Q: What does DFT-LDA give for ordered Sn₀.₄Ge₀.₃Si₀.₃ [Imm2] ((001) biaxial strain, ε = -1.5%)?
A: The average volume per atom is 24.8 Å3/atom.

Q: What does rVV10 give for C₈H₁₀ [P2₁/c] (at p = 3 GPa)?
A: The average volume per atom is 7.3 Å3/atom.
When C8H10 (P21/c) at ambient pressure is measured, the volume is 9.18 Å³/atom (160 K, diffraction).

Q: What does GGA-PBEsol give for HfCo₄Ga₃ [I4/mmm]?
A: The average volume per atom is 12.3 Å3/atom.

Task: estimate the r²SCAN+D3(BJ) result for C₇H₄NiO₂S₇ [C2/c] (at p = 1 GPa).
Answer: average volume per atom 14.0 Å3/atom
When C7H4NiO2S7 (C2/c) at ambient pressure is measured, the volume is 15.38 Å³/atom (diffraction).